Computed values

Th$_3$Al$_2$ [P4/mbm, No. 127], (001) biaxial strain, ε = -1.5% by PET-MAD-S 1.6 (machine-learned potential) -> lowest zone-center optical phonon frequency (negative if imaginary) 47.84 cm⁻¹
LiCrSSe [R3m, No. 160] by mBJ -> highest spin magnetic moment among all atomic sites 2.844 Bohr magnetons
MnCdCl4, sheet, on the lattice of MgCdCl4 by PBEsol -> mean nearest-neighbor separation 2.534 Å, z$_{max}$ − z$_{min}$ of the atomic positions 2.855 Å, mean Mn-site bond distance (CN = 6) 2.521 Å
SbAs [R3m] by LDA (remark: without LO-TO splitting) -> highest Γ-point phonon frequency 179 cm⁻¹
L12 Fe$_3$Pt, uniaxially strained by +2% along [001], zero transverse strain by PET-OMat-S (machine-learned potential) -> strain energy per atom 2.714 meV/atom, σ (uniaxial, tension positive) 3.444 GPa
Sn2S3Te [R-3m], +2% uniaxial strain along [11-20] by HSE03 -> computed E$_g$ (direct) 0.472 eV
Sr$_2$AlNbO$_6$ [P4/mmm, No. 123] by LDA (remark: doubtful) -> direction-averaged hole mass m$_h$ (harmonic mean) 1.216 m₀
Y$_2$O$_3$ [P2$_1$/m, No. 11], +1.5% biaxial strain parallel to (010), zero out-of-plane strain by LDA -> direction-averaged hole mass m$_h$ (harmonic mean) 1.178 m₀, strain energy per atom 7.507 meV/atom, half-trace of the in-plane stress tensor (compression negative) 5.925 GPa
CdCuSSe [Pmm2] by PBEsol -> density 5.418 g/cm3, mean nearest-neighbor separation 2.346 Å, unit cell dimension a 3.910 Å, b-axis lattice constant 3.914 Å, cell parameter along the c axis 5.747 Å, mean Cu-site bond distance (CN = 4) 2.317 Å
Li$_4$MnCo$_3$O$_8$ [R-3m, No. 166] by optB86b-vdW+U (remark: doubtful: the run may have ended in a false, metastable or unconverged electronic or spin state) -> total magnetic moment per atom 0.8 μ_B/atom
ordered ZnSn$_{0.5}$Si$_{0.5}$O$_3$ [R3, No. 146] by PBE -> computed electronic band gap 2.0 eV
D023 HfAl$_3$ by r2SCAN -> density of states within about 0.2 eV of the Fermi energy 0.272 states/eV per atom, melting temperature 1780 K; vs measured: melting point 1863 K (assessed phase diagram)